DFT results

Q: What does PBEsol give for an atomically thin sheet of InGaS2 (uniaxial strain ε_yy = +1.5%, y in-plane and ⊥ shortest lattice vector) (remark: doubtful)?
A: The IP is 6.14 eV.

Task: estimate the HSE06+D3(BJ)-ATM result for Zr2N2O (C2/m).
Answer: calculated smallest valence-to-conduction band gap at the same k-point 3.152 eV

Task: estimate the PET-MAD-S 1.6 (machine-learned potential) result for RbSn2P3O12 (R-3) (+0.8% axial strain in the [0001] direction).
Answer: volume 13.4 Å³ per atom
Experimentally, unstrained RbSn2P3O12 (R-3) has a volume of 13.39 Å³/atom (293 K, diffraction).

Task: estimate the LDA result for YAu2Cd (Fm-3m) (keeping the YAu2In lattice).
Answer: calculated band gap E_g 0.00 eV

Q: What does LDA give for Pt2Al (P-3m1) (keeping the Ni2Al lattice) (remark: doubtful: a control may not isolate what it is meant to, or may not be quite as described)?
A: The density of states N(E) averaged over approximately E_F ± 0.2 eV is 0.317 states/eV per atom.

Task: estimate the optB88-vdW result for MoSTe (R3m) (biaxial ε_∥ = -1.6%, (0001) plane).
Answer: strain energy per atom 7.112 meV atom⁻¹ and average in-plane stress (σ_xx + σ_yy)/2 (tensile > 0) -3.197 GPa

Q: What does PBE give for YScGaN3 (P3m1) (-3% biaxial strain in the (0001) plane)?
A: The volume is 11.4 Å³ per atom.

Q: What does PBE give for Pr5Fe2In4 (Pbam)?
A: The unit-cell parameter a is 8.193 Å, the length of lattice vector b is 18.69 Å and the c is 3.798 Å.

Task: estimate the PET-OMAD-S+D3(BJ) (machine-learned potential) result for ZrSSe (P3m1) (uniaxial [11-20] strain of +2.4%, laterally clamped).
Answer: lowest ω_opt(Γ) (< 0 if imaginary) 124.3 cm^-1

Task: estimate the PBEsol result for Cu4SnN4 (P-43m).
Answer: density of states N(E) averaged over approximately E_F ± 0.2 eV 0.711 states/eV per atom

Task: estimate the PET-OMat-S (machine-learned potential) result for VO2 (P21/c).
Answer: Hill-averaged shear modulus G_H 97.66 GPa, isotropic Young's modulus in the Voigt–Reuss–Hill (VRH) scheme 254.4 GPa, ν_H 0.302, longitudinal wave velocity of the polycrystalline aggregate 8.530 km s⁻¹, transverse sound velocity v_t of the polycrystalline aggregate 4.540 km s⁻¹ and Θ_D (elastic) 708.4 K
Experiment gives it a Debye temperature of 700 K (calorimetric, from heat capacity at 50-100 K, vacuum adiabatic calorimetry).

Task: estimate the PBE result for ZnCdCu2F8 (Cccm) (remark: doubtful).
Answer: electron band mass 3.39 mₑ

Q: What does GFN1-xTB (tight binding) give for an atomically thin sheet of WMoSe4 (strained -1% along both in-plane axes) (remark: without LO-TO splitting)?
A: The highest optical phonon frequency at Γ is 312 cm^-1.

Q: What does PBEsol give for InSb (Pmmn) (remark: doubtful)?
A: The density of states N(E) averaged over approximately E_F ± 0.2 eV is 0.372 states/eV per atom, the average Fermi velocity is 12.13 10⁵ m/s and the relative energy vs. the sphalerite-type polymorph is 59.25 meV atom⁻¹.

Task: estimate the WC result for PNbO4 (Cmmm) (remark: doubtful).
Answer: density of states N(E) averaged over approximately E_F ± 0.2 eV 0.064 states/eV per atom

Q: What does PBE+U give for gamma-CuI?
A: The hole eff. mass (directional harmonic avg.) is 0.431 mₑ.
Experiment gives it a hole mass of 1.4 m_e (γ).

Task: estimate the MACE-MPA-0 (machine-learned potential) result for ZrTaB2 (P4/mmm).
Answer: volume 13.4 Å³ per atom

Q: What does PBEsol give for BaPbZr2S6 (P4/mmm)?
A: The calculated band gap E_g is 0.39 eV.

Q: What does revTPSS give for HfWV2Si4 (Pm) (remark: doubtful: it includes the strain energy of another functional's geometry)?
A: The ΔE_f is -0.46 eV atom⁻¹.

Q: What does r2SCAN give for an atomically thin sheet of PbSiCSn?
A: The density of states N(E) averaged over approximately E_F ± 0.2 eV is 0.238 states/eV per atom.

Q: What does LAK give for Ag3Cu2NiSn2 (R3m) (remark: doubtful: it includes the strain energy of another functional's geometry)?
A: The ΔE_f is 0.30 eV atom⁻¹.

Task: estimate the PBE result for Hf3NbO8 (Pmm2) (-2.25% uniaxial strain along [001]) (remark: doubtful).
Answer: density of states N(E) averaged over approximately E_F ± 0.4 eV 0.307 states/eV per atom

Task: estimate the rigid-ion Morse (force field) result for MgZn3O4 (P3m1) (biaxial ε_∥ = -0.5%, (11-20) plane).
Answer: strain energy per atom 0.260 meV atom⁻¹ and average in-plane stress (σ_xx + σ_yy)/2 (tensile > 0) -0.693 GPa

Task: estimate the PBE0@PBE result for Na2TaNbO6 (Pm).
Answer: calculated smallest valence-to-conduction band gap at the same k-point 4.848 eV

Task: estimate the PBE result for Ni2Cr3CGe3 (P63/mcm).
Answer: largest on-site spin moment 0.730 Bohr magnetons

Task: estimate the PET-OMAD-S (machine-learned potential) result for YSc3Ga3N7 (R3m).
Answer: volume 10.8 Å³ per atom

Task: estimate the rVV10 result for TiSnS3Se (P3m1).
Answer: lowest ω_opt(Γ) (< 0 if imaginary) 25.02 cm^-1

Task: estimate the revPBE result for Mg2AuAg (Fm-3m) (biaxial ε_∥ = +1.5%, (111) plane).
Answer: density of states N(E) averaged over approximately E_F ± 0.2 eV 0.281 states/eV per atom, average Fermi velocity 12.62 10⁵ m/s and average in-plane stress (σ_xx + σ_yy)/2 (tensile > 0) 2.349 GPa

Q: What does SevenNet-0 (machine-learned potential) give for Fe3Ni2 (C2/m) (uniaxial [001] strain of -2.25%, laterally clamped)?
A: The strain energy per atom is 4.530 meV atom⁻¹ and the stress along the uniaxial loading direction (positive for tension) is -5.813 GPa.

Task: estimate the PBEsol result for HfTaNbN3 (Imm2) (at p = 16 GPa).
Answer: longest Hf bond length in the first coordination shell 2.171 Å and relative volume change -4.583 %

Q: What does B3PW91 give for AlN (uniaxial [11-20] strain of +3%, laterally clamped)?
A: The calculated smallest valence-to-conduction band gap at the same k-point is 5.676 eV.
Experiment gives unstrained AlN (P63mc) a band gap of 6.1 eV (direct).

Task: estimate the PBE result for RhCo (R-3m).
Answer: density of states N(E) averaged over approximately E_F ± 0.2 eV 1.405 states/eV per atom, average Fermi velocity 3.675 10⁵ m/s, electron spin polarization in an energy window around E_F -28.37 % and largest on-site spin moment 1.899 Bohr magnetons